Computed values

monoclinic Li2FeInO4 [Pm, monoclinic] by r2SCAN+U -> volume 11.8 Å³/atom
trigonal KPd3Bi4 [P-3m1, trigonal] by r2SCAN meta-GGA -> volume 27.1 Å³/atom
tetragonal NaYbNiH4 [I4mm, tetragonal] by r2SCAN meta-GGA -> volume 10.1 Å³/atom
rhombohedral Ti2Ta2CN3 [R-3m, rhombohedral] by r2SCAN meta-GGA -> volume 10.2 Å³/atom
tetragonal AgHg2AsBr2 [I-42d, tetragonal] by r2SCAN+rVV10 -> volume 29.8 Å³/atom
monoclinic Ac2MgThO6 [P21/c, monoclinic] by r2SCAN meta-GGA -> volume 15.6 Å³/atom
triclinic Na2Ba2UO2S4 [P-1, triclinic] by r2SCAN meta-GGA -> volume 23.4 Å³/atom; vs experiment: volume 22.92 Å³/atom (100 K, diffraction)
orthorhombic Ca2MgP2 [Cmc21, orthorhombic] by r2SCAN+rVV10 -> volume 23.3 Å³/atom
half-Heusler yttrium platinum bismuthide by rev-vdW-DF2 -> volume 25.1 Å³/atom
trigonal ordered Cd0.5Zn0.5Se [P3m1, trigonal] by r2SCAN+rVV10 -> volume 25.3 Å³/atom
tetragonal CuGe2P2 [I41/amd, tetragonal] by r2SCAN meta-GGA -> volume 19.4 Å³/atom
tetragonal BaRhBi3 [I4mm, tetragonal] by DFT (PBE) -> volume 30.9 Å³/atom
orthorhombic manganese phosphide [Pnma, orthorhombic] by r2SCAN meta-GGA -> volume 12.3 Å³/atom; vs experiment: volume 12.34 Å³/atom (diffraction)
monoclinic AlRhO3 [C2/m, monoclinic] by r2SCAN meta-GGA -> volume 10.6 Å³/atom
ThTe [P63/mmc] by r2SCAN meta-GGA -> volume 31.7 Å³/atom; vs experiment: ThTe (Pm-3m): volume 27.96 Å³/atom (diffraction)
tetragonal LiSn [P4/mmm, tetragonal] by r2SCAN+rVV10 -> volume 20.4 Å³/atom; vs experiment: LiSn (P2/m): volume 20.53 Å³/atom (diffraction)
trigonal Zr2NbCN2 [P3m1, trigonal] by DFT (PBEsol) -> volume 11.6 Å³/atom
tetragonal Ca4SnSeS4 [I4/m, tetragonal] by r2SCAN meta-GGA -> volume 24.1 Å³/atom
LiSrWN3 [Pna21] by r2SCAN meta-GGA -> volume 16.1 Å³/atom
alpha-lithium nitride by DFT-LDA -> volume 10.3 Å³/atom; vs experiment: volume 11.36 Å³/atom (diffraction)
tetragonal Hf2NbIn [P4/mmm, tetragonal] by r2SCAN+rVV10 -> volume 20.6 Å³/atom
tetragonal Pd4PtZnSe [P4/mmm, tetragonal] by r2SCAN meta-GGA -> volume 15.7 Å³/atom
PbO [P4/nmm] by HSE06 hybrid DFT -> volume 22.3 Å³/atom; vs experiment: volume 19.68 Å³/atom (77 K, diffraction)
cubic rubidium auride [Pm-3m, cubic] by r2SCAN+rVV10 -> volume 32.7 Å³/atom; vs experiment: volume 34.64 Å³/atom (diffraction)